DFT results

When a neutral Co vacancy in Mn$_{2}$CoGe (manganese cobalt germanide) (space group Imm2, orthorhombic) (Co-rich) is calculated with r²SCAN, the formation energy before relaxation is 0.69 eV.
When N$_{2}$O$_{3}$Zr$_{3}$ (space group Cmcm, orthorhombic) is calculated with r2SCAN with HSE06 band edges, the p-type pinning energy E$_{pin}$(p) − E$_{VBM}$ is 2.46 eV and the n-type doping limit below the CBM is 1.54 eV.
We ran HSE06 + SOC on holes in YAsTe (space group Pnma) and found that its thermopower S with 1e+18 carriers/cm³ at 300 K is -6 μV/K and its thermopower S with 1e+20 carriers/cm³ at 300 K is -4 μV/K.
We ran SCAN on bcc metallic lithium and found that its sound velocity, longitudinal is 5.83 km/s, its speed of sound (shear) is 2.73 km/s and its Debye temperature is 280 K. Experiment gives it a longitudinal speed of sound of 6030 m/s (bcc, 293 K), a transverse speed of sound of 2.3 km/s (polycrystal, 295 K, ultrasonic pulse-echo) and a Debye temperature of 335 K (referred to 0 K).
When W3MoSe4S4 (space group P-6m2) is calculated with r2SCAN + SOC (remark: The undoped crystal's own electrons and holes change the coefficient by 10 μV/K or more up to 10¹⁹ per cm³ at 900 K, and the second set's often at heavier doping and lower temperature too. Those values hang on the gap, and on giving electrons and holes the same relaxation time. r2SCAN usually makes a gap too narrow. HSE06 gives these bands a gap of 0.95 eV), the intrinsic Seebeck coefficient at 900 K with DOS scattering is 1 μV/K.
When Sb on Ge's site in stannite Cu2ZnGeSe4 (space group I-42m) is calculated with HSE, the full width at half maximum of the emission band at 300 K for hole capture at charge 0 is 0.26 eV.
We ran r²SCAN on the Rh-Pd-In compound RhPd$_{2}$In$_{3}$ (space group P4/mmm, tetragonal) (remark: metallic, and in good metals electrons carry most of the heat) and found that its Wiedemann–Franz electronic thermal conductivity at 300 K is 50 W m⁻¹ K⁻¹, its v$_{l}$ is 4.25 km/s, its transverse acoustic velocity is 1.86 km/s, its Debye-averaged speed of sound is 2.10 km/s, its Debye temperature is 242 K and its glass limit of κ$_{lat}$ is 0.67 W m⁻¹ K⁻¹.
We ran r²SCAN on the Sc-Au-Zn compound Sc$_{3}$AuZn$_{8}$ (space group R3m, rhombohedral) and found that its V$_{zz}$(Au) is -0.41 ×10²¹ V/m², its asymmetry parameter of the electric field gradient at Au is 0.00, its unsigned quadrupole coupling constant (QCC) of Au is 5.43 MHz and its highest pure quadrupole resonance frequency of gold is 2.71 MHz.
We ran r²SCAN on TlAlIrO$_{6}$ (thallium aluminum iridium oxide) (space group P-31c, trigonal) and found that its V$_{zz}$(Ir) is 5.39 ×10²¹ V/m², its asymmetry parameter of the electric field gradient at Ir is 0.16, its unsigned quadrupole coupling constant (QCC) of Ir is 106 MHz and its highest pure quadrupole resonance frequency of iridium is 53.4 MHz.
When mobile electrons in Sb$_{2}$Sn$_{2}$Te$_{5}$ (space group P-3m1, trigonal) is calculated with r2SCAN + SOC (remark: The undoped crystal's own electrons and holes change the coefficient by 10 μV/K or more up to 10²⁰ per cm³ at 300 K, up to 10²⁰ at 600 K and up to 10²¹ at 900 K, and the second set's often at heavier doping and lower temperature too. Those values, of which some even have their sign reversed, hang on the overlap, and on giving electrons and holes the same relaxation time. r2SCAN can close a real gap), the highest power factor normalised by the relaxation time at 300 K is 16 ×10¹⁰ W/(m K² s), the highest power factor normalised by the relaxation time at 600 K is 30 ×10¹⁰ W/(m K² s) and the highest power factor normalised by the relaxation time at 900 K is 32 ×10¹⁰ W/(m K² s).
We ran r²SCAN on a dilute F dopant on a P site in WC-type molybdenum phosphide and found that its misfit volume ΔV is -0.6 Å³ per solute atom and its strongest solute–vacancy binding energy among neighboring sites is 0.94 eV.
When RuIr2 (space group P-3m1) is calculated with r²SCAN, the unsigned quadrupole coupling constant (QCC) of Ir is 28.0 MHz and the highest pure quadrupole resonance frequency of iridium is 14.0 MHz.